DFT (LDA) gives the (112̄0) surface of ordered Ga₀.₇₅Al₀.₂₅N (P3m1) (4.7 Å film) an electron affinity (EA) of 4.42 eV. DFT-PBE predicts that the (101) surface of collapsed tetragonal CaFe₂As₂ (3.7 Å film) (remark: doubtful) has an electron affinity (EA) of 4.37 eV. Experimentally, SnO2 (P42/mnm) has an electron affinity of 4.8 eV. HSE06@PBE predicts that the (0001) surface of SnO₂ (P3₂21) (10.6 Å film) has an electron affinity (EA) of 5.53 eV. PW91 gives Al substituting for Sn in a sheet of SnGeS2 (25% Al) (remark: doubtful) an electron affinity (EA) of 4.34 eV. In the lab, the (110) surface of GaP (F-43m) shows an electron affinity of 3.74 eV ((110) face, photoemission ionisation energy less the band gap). HSE06@PBE predicts that the (110) surface of GaP (9.6 Å film) has an electron affinity (EA) of 4.17 eV. Experiment gives Te (P3121) an electron affinity of 4.6 eV. DFT (LDA) predicts that the (0001) surface of trigonal Te (P3₁21) (5.9 Å film) has an electron affinity (EA) of 5.19 eV. HSE06@PBE gives the (11-20) surface of CuPt-ordered InAlP2 (R3m) (4.0 Å film) an electron affinity (EA) of 3.43 eV. DFT (LDA) gives the (100) surface of In₃AsSb₂ (I4̄m2) (6.8 Å film) an electron affinity (EA) of 4.70 eV. DFT-PBE predicts that P substituting for Se in a sheet of MoSe2 (7.14% P) has an electron affinity (EA) of 5.12 eV. DFT (r2SCAN) gives the (110) surface of InAl₂N₃ (Cmc2₁) (14.7 Å film) an electron affinity (EA) of 3.43 eV. WC predicts that the (112̄0) surface of wurtzite AlP (9.7 Å film) has an electron affinity (EA) of 3.99 eV. DFT-PBEsol gives the (010) surface of ordered Sn₀.₅Si₀.₅O₂ (Cmmm) (6.4 Å film) an electron affinity (EA) of 5.89 eV. DFT (LDA) predicts that the (100) surface of MgCd₃HgTe₅ (Imm2) (7.0 Å film) has an electron affinity (EA) of 3.96 eV. DFT (r2SCAN) predicts that the (112̄0) surface of Al₂NP (P3m1) (6.9 Å film) has an electron affinity (EA) of 3.51 eV. Measurements on Sb2Se3 (Pnma) find an electron affinity of 4.15 eV. HSE06@PBE gives an atomically thin sheet of Sb₂Se₃ (Pnma) (3 layers) an electron affinity (EA) of 4.03 eV. HSE06@PBE gives an atomically thin sheet of ordered W₀.₅Mo₀.₅Se₂ (Pm) (2 layers) (remark: doubtful) an electron affinity (EA) of 3.50 eV.